Calculated properties

SrCu2O2 (space group I41/amd) by HISS → computed largest energy gap near the Fermi level 3.767 eV, computed energy of the lowest unoccupied state relative to the highest occupied state 3.767 eV [experiment: band gap = 3.3 eV]
rock-salt SrO, O-site Si, 1 of 16 replaced by DD-r2SCANH (remark: doubtful) → computed largest energy gap near the Fermi level 1.766 eV [experiment: undoped SrO (Fm-3m): band gap = 5.8 eV]
Zn4B6O13 (space group I-43m), Cu substituting for Zn, 1 in 8 by SCAN+rVV10 (remark: doubtful: the run may have ended in a false, metastable or unconverged electronic or spin state) → computed largest energy gap near the Fermi level 2.893 eV, computed energy of the lowest unoccupied state relative to the highest occupied state 0.000 eV [experiment: undoped Zn4B6O13 (I-43m): band gap = 5.82 eV (powder, absorption spectroscopy)]
SrCaSn2O6 (space group Pmn21), N substituting for O (site 4 of 4), 1 in 24 by r2SCAN+rVV10 → computed largest energy gap near the Fermi level 1.334 eV, computed energy of the lowest unoccupied state relative to the highest occupied state 1.334 eV
tetragonal SiS2 (space group I-42d), Si-site Pd, 1 of 8 replaced by r2SCAN → computed largest energy gap near the Fermi level 2.080 eV, computed energy of the lowest unoccupied state relative to the highest occupied state 0.442 eV
Li6AsSb (space group P-6m2), neutral O interstitial defect, 24-atom host supercell by r2SCAN → computed largest energy gap near the Fermi level 0.842 eV, computed energy of the lowest unoccupied state relative to the highest occupied state 0.842 eV
aluminum fluoride (AlF3) (space group Pm-3m), neutral He interstitial defect, 64-atom host supercell by r2SCAN+D3(BJ)-ATM → computed largest energy gap near the Fermi level 8.762 eV, computed energy of the lowest unoccupied state relative to the highest occupied state 8.762 eV [experiment: undoped AlF3 (R-3c): band gap = 11.0 eV (approximate value)]
K4AgAuP2 (space group C2/m), neutral P-on-Ag antisite, 32-atom cell by B1WC → computed largest energy gap near the Fermi level 1.515 eV, computed energy of the lowest unoccupied state relative to the highest occupied state 1.515 eV
lead cadmium tin selenide (Pb4Cd3SnSe8) (space group Pm) by HSE06 → computed largest energy gap near the Fermi level 0.785 eV, computed energy of the lowest unoccupied state relative to the highest occupied state 0.785 eV
Pb4S3Se (space group P-1) by HSE06 → computed largest energy gap near the Fermi level 0.828 eV, computed energy of the lowest unoccupied state relative to the highest occupied state 0.828 eV
2H delafossite AgAlO2, Al-site In, 1 of 8 replaced by HSE12 → computed largest energy gap near the Fermi level 3.158 eV, computed energy of the lowest unoccupied state relative to the highest occupied state 3.158 eV [experiment: undoped AgAlO2 (orthorhombic β, Pna21): band gap = 2.95 eV]
α-Ga4GeO8 (space group C2/m) by WC → computed largest energy gap near the Fermi level 2.218 eV, computed energy of the lowest unoccupied state relative to the highest occupied state 2.218 eV
magnesium mercury selenide (Mg3HgSe4) (space group Pmn21), Hg-site Zn, 1 of 4 replaced by B1WC → computed largest energy gap near the Fermi level 2.612 eV, computed energy of the lowest unoccupied state relative to the highest occupied state 2.612 eV
GeBi2Te4 (space group R-3m), Bi-site Gd, 1 of 8 replaced by CAM-B3LYP → computed largest energy gap near the Fermi level 3.295 eV, computed energy of the lowest unoccupied state relative to the highest occupied state 3.295 eV, net spin magnetic moment per cell 7 μB, largest atomic spin magnetic moment 7.062 μB [experiment: undoped GeBi2Te4 (R-3m): band gap = 0.23 eV]
CdNiC2O6 (space group R-3), neutral missing Cd atom, 40-atom host supercell by HSE06 → computed largest energy gap near the Fermi level 3.595 eV, computed energy of the lowest unoccupied state relative to the highest occupied state 0.028 eV, net spin magnetic moment per cell 6 μB, largest atomic spin magnetic moment 1.759 μB
AlB3N4 (space group R3m), N-site As (site 2 of 4), 6.25% As-doped by LMBJ → computed largest energy gap near the Fermi level 2.813 eV, computed energy of the lowest unoccupied state relative to the highest occupied state 2.813 eV
Zn2PBr (space group I-42d) by HSE06 → computed largest energy gap near the Fermi level 2.738 eV, computed energy of the lowest unoccupied state relative to the highest occupied state 2.738 eV
RuSeTe (space group P213), neutral Se on the Ru site, 24-atom host supercell by HSE06 → computed largest energy gap near the Fermi level 0.345 eV, computed energy of the lowest unoccupied state relative to the highest occupied state 0.000 eV
chalcopyrite CdGeP2 (space group I-42d) by DD-RSH-CAM → computed largest energy gap near the Fermi level 1.685 eV, computed energy of the lowest unoccupied state relative to the highest occupied state 1.685 eV [experiment: band gap = 1.8 eV (chalcopyrite, 298 K)]
ScO2 (space group C2/m), Lu substituting for Sc, 1 in 8 by DD-r2SCANH → computed largest energy gap near the Fermi level 6.161 eV, computed energy of the lowest unoccupied state relative to the highest occupied state 6.161 eV
magnesium manganese oxide (MgMnO2) (space group C2/m), neutral missing Mg atom, 32-atom host supercell by r2SCAN+rVV10 → computed largest energy gap near the Fermi level 0.603 eV, computed energy of the lowest unoccupied state relative to the highest occupied state 0.207 eV
M-YTaO4 (space group C2/c), Ba substituting for Y, 1 in 4 by HSE06 → computed largest energy gap near the Fermi level 3.486 eV, computed energy of the lowest unoccupied state relative to the highest occupied state 1.579 eV, net spin magnetic moment per cell 1 μB, largest atomic spin magnetic moment 0.482 μB [experiment: undoped YTaO4 (C2/c): band gap = 5.0 eV (transmittance)]
orthorhombic Ga2Se3 (space group Imm2), Cd substituting for Ga, 1 in 18 by HSE06 → computed largest energy gap near the Fermi level 1.605 eV, computed energy of the lowest unoccupied state relative to the highest occupied state 0.000 eV [experiment: undoped Ga2Se3 (phase not stated): band gap = 2.0 eV]
CsRbHOCl (space group Cm), neutral O interstitial, 30-atom host supercell by r2SCAN+D4 → computed largest energy gap near the Fermi level 3.517 eV, computed energy of the lowest unoccupied state relative to the highest occupied state 3.517 eV
B5N2PAs2 (space group Cm), neutral missing N atom (site 1 of 2), 30-atom host supercell by GW (G0W0 from r2SCAN) → computed largest energy gap near the Fermi level 0.583 eV, computed energy of the lowest unoccupied state relative to the highest occupied state 0.491 eV
Ca4Bi2O (space group I4/mmm), Se substituting for Bi, 1 in 10 by BEEF-vdW → computed largest energy gap near the Fermi level 1.018 eV, computed energy of the lowest unoccupied state relative to the highest occupied state 0.000 eV
Hf2Zr2S3Se5 (space group P1), neutral Zr interstitial, 48-atom host supercell by HSE06+D3(BJ) → computed largest energy gap near the Fermi level 0.348 eV, computed energy of the lowest unoccupied state relative to the highest occupied state 0.000 eV
MgZn5S4Se2 (space group Cm) by HSE06 → computed largest energy gap near the Fermi level 3.074 eV, computed energy of the lowest unoccupied state relative to the highest occupied state 3.074 eV
HNiOF (space group R3m), Ni-site Bi, 1 of 7 replaced by HSE06 → computed largest energy gap near the Fermi level 4.434 eV, computed energy of the lowest unoccupied state relative to the highest occupied state 0.531 eV, net spin magnetic moment per cell 11 μB, largest atomic spin magnetic moment 1.699 μB
tantalum niobium oxide (TaNbO5) (space group C2), O-site N (site 1 of 6), 1 of 30 replaced by HSE06 → computed largest energy gap near the Fermi level 2.839 eV, computed energy of the lowest unoccupied state relative to the highest occupied state 2.839 eV, net spin magnetic moment per cell 1 μB, largest atomic spin magnetic moment 0.712 μB
wolframite-type InVO4, vanadium-site W, 1 of 4 replaced by mTASK → computed largest energy gap near the Fermi level 2.108 eV, computed energy of the lowest unoccupied state relative to the highest occupied state 0.000 eV
potassium manganese selenide (K2MnSe2) (space group Ibam) by HISS (remark: not the ground state) → computed largest energy gap near the Fermi level 3.037 eV, computed energy of the lowest unoccupied state relative to the highest occupied state 3.037 eV, largest atomic spin magnetic moment 4.564 μB